Calculated properties

| Compound | Space group | Case | Functional | Remark | Result | observed |
|---|---|---|---|---|---|---|
| BaHOBr | P63mc | - | hybrid DFT (HSE06) | - | calculated lowest direct bandgap 5.810 eV | - |
| Pb5SSe3Te | R3m, No. 160 | - | DFT (r2SCAN) | - | calculated lowest direct bandgap 0.759 eV | - |
| ZrSnO4 | Cmmm | at 8 GPa | hybrid DFT (HSE06) | - | calculated lowest direct bandgap 4.204 eV | - |
| In4GaN5 | I-4, No. 82 | - | PBEsol0+SOC | - | calculated lowest direct bandgap 1.587 eV | Ga0.2In0.8N (alloy, P63mc): band gap 0.98 eV (film, 10 K, photoluminescence) |
| scheelite-type YAsO4 | - | - | hybrid DFT (HSE06) | - | calculated lowest direct bandgap 6.223 eV | - |
| BaSrAgBi | F-43m, No. 216 | +1.5% biaxial strain in the (111) plane | GW (G0W0 from r²SCAN) | - | calculated lowest direct bandgap 0.754 eV | - |
| NaAsS2 | Pm, No. 6 | on the lattice of NaSbS2 | hybrid DFT (HSE06) | - | calculated lowest direct bandgap 0.960 eV | unstrained NaAsS2 (P21/c): band gap 2.23 eV |
| Ga2AlN3 | P3m1 | at 20 GPa | B1WC | - | calculated lowest direct bandgap 4.157 eV | Ga2AlN3 (alloy, P63mc): band gap 4.09 eV (film, photoluminescence peak) |
| InN | - | +3% shear strain between [1-100] and [0001] | DFT (r2SCAN) | doubtful: the gap is so narrow that the bands may be crossed or inverted | calculated lowest direct bandgap 0.062 eV | unstrained InN (P63mc): band gap 0.7 eV (300 K, direct) |
| r-BN | - | -3% uniaxial strain along [11-20] | TPSSh | - | calculated lowest direct bandgap 5.731 eV | BN (hexagonal (layered), P63/mmc): smallest direct gap 6.42 eV (film, 300 K, photocurrent excitation spectroscopy) |
| BaSr3Cl4I4 | I4mm, No. 107 | - | hybrid DFT (HSE06) | - | calculated lowest direct bandgap 3.921 eV | - |
| V2O5 | P-1, No. 2 | -1% uniaxial strain along [100] | DD-r²SCANH | - | calculated lowest direct bandgap 3.823 eV | unstrained V2O5 (Pmmn): smallest direct gap 2.3 eV (powder, diffuse reflectance) |
| CaF2 | Pnma | - | sX-LDA | - | calculated lowest direct bandgap 9.953 eV | CaF2 (Fm-3m): smallest direct gap 12.1 eV (far-UV reflectance) |
| Fr2Li3I2Br3 | C2/m | - | DFT-PBEsol | - | calculated lowest direct bandgap 3.866 eV | - |
| InAl3P2As2 | R3m, No. 160 | +2% biaxial strain in the (0001) plane | r²SCAN0 | - | calculated lowest direct bandgap 3.265 eV; energy difference ΔE with respect to the unstrained lattice 9.919 meV per atom; average in-plane normal stress (+ tensile, − compressive) 3.408 GPa | - |
| Sc2ZnO4 | R3m, No. 160 | at 8 GPa | RS-DDH | - | calculated lowest direct bandgap 5.565 eV | - |
| Mg2CdZnSe4 | I-42m, No. 121 | - | hybrid DFT (HSE06) | - | calculated lowest direct bandgap 2.647 eV; hole effective mass mh* harmonically averaged over directions 0.399 m_0; Voigt–Reuss–Hill shear modulus 19.37 GPa; polycrystalline Young's modulus (Hill) 51.71 GPa; stiffness matrix element C11 68.29 GPa; stiffness matrix element C12 44.92 GPa | - |
| Al2B3P5 | Imm2, No. 44 | - | MS2 | - | calculated lowest direct bandgap 0.631 eV | - |
| MgAl2Te4 | P-42m | on the lattice of MgGa2Te4 | DD-r²SCANH | - | calculated lowest direct bandgap 2.799 eV | - |
| SrHfO3 | Cmcm, No. 63 | -1% biaxial strain in the (001) plane | GLLB-SC | - | calculated lowest direct bandgap 7.027 eV | SrHfO3 (Pnma): band gap 6.1 eV (film, spectroscopic ellipsometry) |
| TlSbF4 | C2 | - | HISS | - | calculated lowest direct bandgap 5.891 eV | - |
| In3Ga2P3As2 | Imm2, No. 44 | +1% biaxial strain in the (001) plane | HISS | - | calculated lowest direct bandgap 1.591 eV; energy difference ΔE with respect to the unstrained lattice 1.763 meV per atom; average in-plane normal stress (+ tensile, − compressive) 1.156 GPa | - |
| PdSeO3 | P21/m, No. 11 | -1.6% biaxial strain in the (001) plane | r²SCAN0 | - | calculated lowest direct bandgap 4.155 eV | - |
| monoclinic LaNbO4 | - | +2.4% biaxial strain in the (001) plane, other dimensions held | DFT (LDA) | - | calculated lowest direct bandgap 3.944 eV | unstrained LaNbO4 (monoclinic fergusonite, C2/c): band gap 4.35 eV (powder, UV-vis diffuse reflectance) |
| BaScCuTe3 | Cmcm, No. 63 | - | hybrid DFT (HSE06) | - | calculated lowest direct bandgap 1.292 eV | - |
| In3SbS3 | Cm, No. 8 | - | TASK | - | calculated lowest direct bandgap 0.980 eV | - |
| β-TeO3 | - | -4.5% biaxial strain in the (11-20) plane, other dimensions held | DFT (r2SCAN) | - | calculated lowest direct bandgap 2.697 eV | - |
| B4N3P | Pm, No. 6 | - | hybrid DFT (HSE06) | - | calculated lowest direct bandgap 2.631 eV | - |
| CaZn2PCl3 | Pm, No. 6 | on the lattice of CaZn2PBr3 | hybrid DFT (HSE06) | - | calculated lowest direct bandgap 3.067 eV | - |
| CaLa2SnO6 | R3 | on the lattice of PbLa2SnO6 | hybrid DFT (HSE06) | - | calculated lowest direct bandgap 5.076 eV | - |
| 3R-WSe2 | R3m, No. 160 | -0.5% biaxial strain in the (0001) plane | DFT (LDA) | - | calculated lowest direct bandgap 1.794 eV | unstrained WSe2 (P63/mmc): smallest direct gap 1.69 eV (0 K, reflectance of the A exciton) |
| CaMgPd2O6 | Amm2 | - | hybrid DFT (HSE06) | - | calculated lowest direct bandgap 2.836 eV | - |